Simulation summary

With DFT (LDA), we obtain for SnS (P63mc) (remark: without LO-TO splitting) a top optical phonon of 271 cm-1.
Calculations on AlBN₂ (P3m1, No. 156) with DFT (PBEsol) (remark: without LO-TO splitting) yield a top optical phonon of 1019 cm-1.
With DFT (LDA), we obtain for trigonal elemental selenium ((0001) plane strained biaxially by +1%) (remark: doubtful: it relaxed to a cell whose proportions differ from the given one's by over 8%; without LO-TO splitting) a top optical phonon of 200 cm-1. In the lab, unstrained Se (P3221) shows a highest zone-centre phonon of 237 cm⁻¹ (Raman-active A1 mode).
With DFT (PBEsol), we obtain for FeAs2 (Pnnm) (remark: without LO-TO splitting) a top optical phonon of 342 cm-1.
Calculations on SnGeCO (P3m1, No. 156) with SevenNet-0 (machine-learned potential) (remark: without LO-TO splitting) yield a top optical phonon of 515 cm-1.
With PET-OMat-S+D3(BJ) (machine-learned potential), we obtain for Sb6S2Se3Te4 (Cm) (remark: without LO-TO splitting) a top optical phonon of 201 cm-1.
With PET-OMat-S (machine-learned potential), we obtain for GaBP₂ (R3m, No. 160) ((0001) plane strained biaxially by +1.6%) (remark: without LO-TO splitting) a top optical phonon of 710 cm-1.
Calculations on InAlO₃ (I4/mcm, No. 140) with DFT (PBE) (remark: without LO-TO splitting) yield a top optical phonon of 858 cm-1.